DFT results

Q: What does HSE03 give for Mg5 O7 Zn2 (space group #12)?
A: The theoretical band gap is 4.36 eV.

Q: What does PBEsol+D3 give for Suzuki phase Li₆MgF₈ (under biaxial strain of -2% in the (110) plane)?
A: The theoretical band gap is 8.47 eV.

Q: What does HSE06@PBE give for a two-dimensional (2D) nanosheet of tin(II) sulfate?
A: The VBM depth below vacuum is 8.73 eV.

When K2PdBr4 (P4/mmm) is measured, the optical gap is 1.82 eV (single crystal, 8 K, optical absorption).
Task: estimate the HSE06@PBE result for dipotassium tetrabromopalladate (space group #123).
Answer: theoretical band gap 2.58 eV